Calculated properties

1. lithium iron(III) oxide (P-4n2): r2SCAN+U density 4.40 g/cm3, energy relative to the most stable decomposition products 93 meV per atom [measured: LiFeO2 (cubic, Fm-3m): density 4.368 g/cm³ (single crystal)]
2. NiMnAs (F-43m): r2SCAN highest magnetic moment on any atom 3.74 Bohr magnetons, saturation magnetization 1.06 T, magnitude of the spin polarisation P at the Fermi energy 81 %, ferromagnetic stabilization energy relative to the lowest competing magnetic order 189 meV per magnetic atom
3. B2 IrLu (Pm-3m): r2SCAN net spin moment 0.00 μB per atom
4. calcite-type AlBO3 (R-3c): HSE06 calculated E_g^dir 8.05 eV
5. anti-K2NiF4-type Ba4Sb2O: r2SCAN+rVV10 formation energy per atom -1.81 eV per atom
6. rock-salt lithium chloride: HSE06 calculated E_g 7.78 eV [measured: band gap 9.4 eV (NaCl structure)]
7. BaCrS2 (P4/nmm): r2SCANh calculated E_g 0.77 eV
8. manganese monoxide (P42/mnm), transition: Néel: r2SCAN+U fit to orders θ_CW (fit to energies of magnetic configurations) -780 K [measured: MnO (fcc, Fm-3m): Curie-Weiss temperature -610 K]
9. Mn2YLiSi2 (P4mm): r2SCAN highest magnetic moment on any atom 3.55 Bohr magnetons, saturation magnetization 0.00 T, magnitude of the spin polarisation P at the Fermi energy 0.0 %, ferromagnetic stabilization energy relative to the lowest competing magnetic order -214 meV per magnetic atom
10. zabuyelite (lithium carbonate) (C2/c): r2SCAN average volume per atom 9.6 Å³ per atom [measured: volume 9.74 Å³/atom (diffraction)]
11. MnSiN2 (Pna21): r2SCAN average volume per atom 10.7 Å³ per atom [measured: volume 10.83 Å³/atom (diffraction)]
12. MnLaSbO (P4/nmm): PBE highest magnetic moment on any atom 3.61 Bohr magnetons, saturation magnetization 0.00 T, ferromagnetic stabilization energy relative to the lowest competing magnetic order -357 meV per magnetic atom [measured: ordered moment 3.45 μB (for Mn, at about 2 K, by neutron diffraction, on a powder)]